Simulation summary

FrRu2O8 (space group R-3m) by r2SCAN → volume per atom 19.4 Å^3/atom
C₂H₆N₄S₂ (space group C2/c) by r2SCAN+rVV10 → volume per atom 10.8 Å^3/atom; vs experiment: volume 11.44 Å³/atom (diffraction)
RuPd3Al4 (space group P4/mmm) by r2SCAN → volume per atom 13.9 Å^3/atom
As₄K₂SiZn₃ (space group C222) by r2SCAN → volume per atom 23.3 Å^3/atom
Ir₅NiS₈ (space group F-43m) by r2SCAN → volume per atom 16.6 Å^3/atom
C₅H₁₀ClN₃ (space group P2₁/c) by r2SCAN+rVV10 → volume per atom 9.2 Å^3/atom; vs experiment: volume 9.56 Å³/atom (150 K, diffraction)
Al₄La₃Pt₂ (space group C2/m) by r2SCAN → volume per atom 23.7 Å^3/atom
B₁₈La₂Sr (space group P4/mmm) by r2SCAN → volume per atom 10.3 Å^3/atom